We ran HSE on InVO4 (Cmcm) and found that its V/N is 14 Å³/atom. When it is measured, the volume is 13.53 Å³/atom (diffraction).

We ran r²SCAN on PbTbCuSe3 (Pnma) (remark: 4f moments left out) and found that its net magnetic moment μ is 0.0 μB/atom.

We ran r²SCAN on CaBi2 (Cmcm) and found that its V/N is 31 Å³/atom. When it is measured, the volume is 30.82 Å³/atom (diffraction).

We ran HSE on BaTiOF4 (Pbcn) and found that its net magnetic moment μ is 0.0 μB/atom.

When α-NaCoO2 is calculated with r2SCAN+U, the calculated band gap is 2.8 eV.

When Mn3Ni5 (Cmmm) is calculated with r²SCAN, the V/N is 11 Å³/atom.

When MoCr3 (Cmcm) is calculated with r²SCAN, the E_f is 0.1 eV per atom.

When ordered CuGa0.5Al0.5TeS (C2) is calculated with r²SCAN, the aa component of the lattice thermal conductivity tensor at 300 K (BTE with r2SCAN force constants) is 5.02 W/m·K, the κ_L along b at 300 K (r2SCAN, phonon BTE) is 4.97 W/m·K, the c-axis phonon thermal conductivity κ_ph at T = 300 K (Boltzmann transport equation, r²SCAN meta-GGA) is 5.33 W/m·K, the mean free path above which phonons carry half of the heat at 300 K (Boltzmann transport, r²SCAN) is 122.2 nm, the average lattice thermal conductivity κ_L at 300 K without isotope scattering (Boltzmann transport equation, r2SCAN) is 5.12 W/m·K and the τ_4ph⁻¹/τ_tot⁻¹ for heat-carrying modes (r2SCAN-BTE, T = 300 K) is 14.3 %.

When CuPt-ordered GaAs0.5P0.5 is calculated with r2SCAN+rVV10, the net magnetic moment μ is 0.0 μB/atom.

When LiTaO2 (P63/mmc) is calculated with r2SCANh, the ε_∞ is 7.18, the minimum optical phonon frequency at q = 0 is 55 cm-1 and the highest phonon frequency at Γ with the non-analytical term correction is 732 cm-1.

We ran PBE0 on Al2HfO5 (Cmcm) and found that its net magnetic moment μ is 0.0 μB/atom.

When TiGeO4 (Cmmm) is calculated with r2SCAN with independent particles and HSE06's gap, where absorption reaches 1 per μm (remark: 0.70 eV above the gap), the absorption onset (α = 1 μm⁻¹) is 3.66 eV.